KBr [R-3m], Te substituting for Br, under -2.4% of biaxial strain in the (111) plane, 1 in 16 by DFT-PBE => a-axis lattice constant 4.611 angstrom, unit-cell edge length c 12.05 angstrom, average of the 6 shortest interatomic distances from the doping site 3.450 angstrom, relative variation of the volume per atom 1.518 %
InAlN2 [Pmn21] by DFT-PBEsol => a-axis lattice constant 3.296 angstrom, cell parameter along the b axis 5.844 angstrom, unit-cell edge length c 5.289 angstrom, mass density 5.536 g/cm3, avg. NN distance r$_{NN}$ 1.948 angstrom, average distance from In to its 4 nearest neighbors 2.138 angstrom
tetragonal perovskite CsAgF$_3$ by DFT-PBE => a-axis lattice constant 6.544 angstrom, unit-cell edge length c 8.772 angstrom; vs observed: a = 6.489, c = 8.52 Å (powder, X-ray diffraction)
NbWO$_4$ [P$\bar{6}$m2, No. 187] by PBE+D3(BJ) => a-axis lattice constant 2.892 angstrom, unit-cell edge length c 9.855 angstrom
LaY$_2$LuO$_6$ [P3m1, No. 156] by DFT-PBEsol => a-axis lattice constant 3.692 angstrom, unit-cell edge length c 11.64 angstrom
BC8 Si, substitutional As dopant ($\mathrm{As_{Si}}$), 6.25% As doping by DFT (r2SCAN) => a-axis lattice constant 6.653 angstrom, average of the 4 shortest interatomic distances from the doping site 2.442 angstrom, relative variation of the volume per atom 0.381 %
SiGe [Cm, No. 8], substitutional Ga impurity at the Si site ($\mathrm{Ga_{Si}}$) (site 2 of 4), 1 out of 16 by DFT-PBEsol => a-axis lattice constant 13.05 angstrom, cell parameter along the b axis 3.934 angstrom, unit-cell edge length c 6.815 angstrom, average of the 4 shortest interatomic distances from the doping site 2.431 angstrom, relative variation of the volume per atom 0.499 %
InGa3Te2Se2 [P3m1], Sn substituting for Ga (next to 1 Ga and 3 Se), 1 in 12 by PBE+D3(BJ) => a-axis lattice constant 4.019 angstrom, unit-cell edge length c 16.52 angstrom, average of the 4 shortest interatomic distances from the doping site 2.680 angstrom, relative variation of the volume per atom 0.746 %
FeCo2Ni [P4/mmm], Au substituting for Ni, 25% Au by DFT-PBEsol => a-axis lattice constant 3.528 angstrom, unit-cell edge length c 3.536 angstrom, average of the 12 shortest interatomic distances from the doping site 2.556 angstrom, relative variation of the volume per atom 4.155 %
PtCuAl$_4$ [I422, No. 97] by DFT-PBEsol => a-axis lattice constant 6.086 angstrom, unit-cell edge length c 4.967 angstrom
Hf$_2$TiS$_3$Se$_3$ [P3m1, No. 156] by PBE+D3(BJ) => a-axis lattice constant 3.593 angstrom, unit-cell edge length c 17.54 angstrom
Ba$_2$HfZrO$_6$ [P4/mmm, No. 123], substitutional Sn impurity at the Hf site ($\mathrm{Sn_{Hf}}$), 1 out of 4 by DFT (r2SCAN) => a-axis lattice constant 4.182 angstrom, unit-cell edge length c 8.360 angstrom, average of the 6 shortest interatomic distances from the doping site 2.085 angstrom, relative variation of the volume per atom -0.260 %
SnS2 [Fd-3m] by DFT-PBE => a-axis lattice constant 10.55 angstrom, mass density 4.136 g/cm3, avg. NN distance r$_{NN}$ 2.603 angstrom, average distance from S to its 3 nearest neighbors 2.603 angstrom; vs observed: SnS2 (α): density = 4.5 g/cm³
SnSSe [Cm], Bi substituting for Sn (next to 3 S and 3 Se), 25% Bi by PBE+D3(BJ) => a-axis lattice constant 13.16 angstrom, cell parameter along the b axis 7.602 angstrom, unit-cell edge length c 5.914 angstrom, average of the 6 shortest interatomic distances from the doping site 2.790 angstrom, relative variation of the volume per atom 2.398 %
RuIr3O8 [#65], bismuth replacing iridium (site 2 of 2), 1 out of 6 by DFT-PBE => a-axis lattice constant 6.554 angstrom, cell parameter along the b axis 6.491 angstrom, unit-cell edge length c 6.446 angstrom, average of the 6 shortest interatomic distances from the doping site 2.193 angstrom, relative variation of the volume per atom 5.022 %
AgCuIn$_4$ [I422, No. 97] by DFT-PBE => a-axis lattice constant 6.775 angstrom, unit-cell edge length c 5.727 angstrom